Computed values

formula	space group	system	method	remark	result	experiment
MoK2O2S2	C2/c	neutral vacancy on the oxygen sublattice, 28-atom supercell	SG4	-	theoretical maximum gap around the Fermi energy 0.681 eV; theoretical energy of the lowest unoccupied state relative to the highest occupied state 0.681 eV	-
Zn3PBrI2	Pm	Ga substituting for Zn (site 3 of 3), 1 in 12	HSE06	-	theoretical maximum gap around the Fermi energy 1.526 eV; theoretical energy of the lowest unoccupied state relative to the highest occupied state 0.664 eV; total magnetization of the cell 1 μ_B; maximum site-projected spin moment 0.290 μ_B	-
Ta2O5	Cmmm	-	HSE06	-	theoretical maximum gap around the Fermi energy 3.651 eV; theoretical energy of the lowest unoccupied state relative to the highest occupied state 3.651 eV	Ta2O5 (phase not stated): band gap 4.0 eV (approximate)
CdHgZn3Te5	P1	-	HLE17	-	theoretical maximum gap around the Fermi energy 1.146 eV; theoretical energy of the lowest unoccupied state relative to the highest occupied state 1.146 eV	-
AgNO3	R-3c	-	HSE06	-	theoretical maximum gap around the Fermi energy 3.647 eV; theoretical energy of the lowest unoccupied state relative to the highest occupied state 3.647 eV	-
ordered Mg0.75Zn0.25S	P-43m	selenium at the sulfur position, 1/16 substitution	HSE06	-	theoretical maximum gap around the Fermi energy 3.964 eV; theoretical energy of the lowest unoccupied state relative to the highest occupied state 3.964 eV	-
HgRbSbSe3	P21/c	indium at the mercury position, 1/4 substitution	HSE06	doubtful: the k-mesh, or the interpolation on it, may be too coarse	theoretical maximum gap around the Fermi energy 1.102 eV	undoped HgRbSbSe3 (P21/c): optical gap 1.7 eV (roughly, at an unstated temperature, by diffuse reflectance)
CuBC4N4	P-43m	chlorine at the copper position, 1/4 substitution	PBEsol	-	theoretical maximum gap around the Fermi energy 2.216 eV; theoretical energy of the lowest unoccupied state relative to the highest occupied state 2.216 eV	-